Computed values

Crystal, Space group, Case, Theory, Remark, Result, observed
face-centered cubic Ir, -, -, r2SCAN meta-GGA, -, V/N 14.2 Å³/atom, volume = 14.15 Å³/atom (diffraction)
SnGeC2, Cm, +0.5% biaxial strain in the (001) plane, r2SCAN meta-GGA, -, distance from Ge to its farthest first-shell neighbor 2.027 Å; ε⊥ (normal to the (001) plane) -0.136 %, -
Mg₂TiSiO₆, No. 146, -, RPBE, doubtful: it includes the strain energy of another functional's geometry, formation energy per atom -2.56 eV/atom, -
KLuSn₂O₆, No. 123, -, DFT (PBEsol), -, calculated band gap 1.41 eV, -
cubic TaN, -, -, DFT (PBEsol), without LO-TO splitting, highest Γ-point phonon frequency 405 cm^-1, -
NbWMo₂Se₈, No. 187, -, TPSS, doubtful: it includes the strain energy of another functional's geometry, formation energy per atom -0.69 eV/atom, -
Ni4AgAuSn2, R3m, -, PET-OMat-S (machine-learned potential), without LO-TO splitting, highest Γ-point phonon frequency 189 cm^-1, -
MgZnO2, R3m, +1.2% biaxial strain in the (0001) plane, DFT-LDA, -, V/N 11.7 Å³/atom, -